At the LDA level, Na2MgCd [P63/mmc] shows a bulk modulus of 22 GPa.
At the PET-MAD-S 1.6 (machine-learned potential) level, Mo2Zr3N5 [R-3m] (-1.5% (0001) biaxial strain) shows an energy relative to the unstrained cell of 6.434 meV/atom and a mean in-plane stress, positive in tension of -6.110 GPa.
According to r²SCAN, KNbO3 [Pm-3m] has a calculated band gap of 1.95 eV.
At the GGA-PBE level, Ge2Si3C5 [P3m1] shows a volume of 11.2 Å³/atom.
According to HSE06@PBE, antifluorite rubidium sulphide has a calculated smallest direct gap of 3.203 eV.
According to GGA-PBE, Ga2PbCeO6 [R32] has a calculated band gap of 0.47 eV.
At the GGA-PBEsol level, indium monobismuthide [P4/nmm] shows a resistivity times mean free path, ρλ (along c) of 35.71 10⁻¹⁶ Ω m².
At the r²SCAN level, cubic double perovskite OsCaBa2O6 (remark: doubtful: it includes the strain energy of another functional's geometry) shows an energy of formation of -2.53 eV/atom.
According to GGA-PBEsol, Mn4LiNaS8 [F-43m] (P = 5 GPa) has a largest spin moment on one atom of 2.446 μB.
At the GGA-PBEsol level, PbSi [I-4m2] shows a volume of 23.4 Å³/atom.
At the GGA-PBEsol level, Hf2Ti2C3N [R3m] shows a volume of 10.9 Å³/atom.
At the PET-MAD-S 1.6 (machine-learned potential) level, ZrNb4N5 [Immm] shows a volume of 11.1 Å³/atom.
At the GFN1-xTB (tight binding) level, GaAl4P5 [Cm] (+2% biaxial strain in the (001) plane, other dimensions held) shows an energy relative to the unstrained cell of 8.206 meV/atom and a mean in-plane stress, positive in tension of 2.941 GPa.
According to GGA-PBE, Zn2MgO3 [P3m1] has a volume of 12.3 Å³/atom.
According to SevenNet-l3i5 (machine-learned potential), cobalt monoarsenide [P63mc] has an energy of formation of 0.00 eV/atom. Measurements on CoAs (Pnma) find a formation enthalpy of -40.6 kJ/mol (298.15 K).
According to GGA-PBEsol, GaScY2N4 [R3m] has a calculated band gap of 0.49 eV.
According to r²SCAN, Al3Ga2As4Sb [R3m] has a calculated band gap of 0.32 eV.
According to GGA-PBE, Pt2NiAg2Cu7 [Pmmm] (-3.6% biaxial strain in the (001) plane) has a volume of 13.2 Å³/atom.
At the PBE+D3(BJ) level, WTaSe4 [P-6m2] shows an energy of formation of -0.67 eV/atom.
According to HSE06@PBE, cerussite (PbCO3) [Pnma] has a calculated band gap of 4.85 eV. In experiments on it, the band gap is 4.4 eV.
According to GGA-PBE, SnPbSeTe [P4/mmm] (+2.4% (001) biaxial strain) has a strain normal to the (001) plane of -0.357 %.
At the GGA-PBE level, Ti2MoSi6 [P-3m1] (P = 5 GPa) shows a density of states within about 0.2 eV of the Fermi level of 0.372 states/eV per atom.
At the PBE+D3(BJ) level, B4N3P [Pmm2] shows a lattice constant a of 2.671 Å, a lattice constant b of 6.677 Å, a lattice constant c of 4.725 Å, a density of 2.291 g/cm³ and a mean distance to the nearest neighbour of 1.513 Å.
According to GGA-PBEsol, Zr3Zn [Pmm2] (remark: without LO-TO splitting) has a top optical phonon of 182 cm-1.
According to GGA-PBEsol, full-Heusler GaMnCo2 (P = 8 GPa) has a density of states within about 0.2 eV of the Fermi level of 0.508 states/eV per atom, a mean Fermi velocity of 2.063 10⁵ m/s, a spin polarisation near the Fermi level of 80.79 %, a largest spin moment on one atom of 2.603 μB, a Drude plasma energy (mean over directions) of 2.182 eV and a resistivity times mean free path, ρλ (mean over directions) of 26.28 10⁻¹⁶ Ω m². As measured, GaMnCo2 (L21, Fm-3m) at ambient pressure has an ordered moment of 3 μB (for Mn).
At the GGA-PBE level, Sn2NbO6 [P-3m1] shows a lowest optical phonon at the zone centre (negative if imaginary) of -43.35 cm⁻¹.
At the GGA-PBEsol level, GaMnCu2Te4 [I-4] (-1.6% (001) biaxial strain) shows a strain normal to the (001) plane of 2.234 %.
At the GGA-PBEsol level, BiLiO2 [I41/amd] shows a volume of 13.3 Å³/atom. In the lab, BiLiO2 (Ibam) shows a volume of 14.51 Å³/atom (diffraction).
According to HSEsol, Zn2SSe [P-4m2] has a calculated band gap of 2.70 eV.
At the GGA-PBEsol level, Co3Mn3Ge2 [Amm2] shows a net moment of 1.00 μB/atom.
At the LDA level, Hg2P3Cl [C2/c] (+1.6% strain along the [100] axis, no transverse cell relaxation) shows a calculated smallest direct gap of 1.486 eV.
At the revTPSS level, BaHfNi4Al6 [P6/mmm] (-3% uniaxial strain along [1-100]) shows a density of states within about 0.4 eV of the Fermi level of 0.554 states/eV per atom.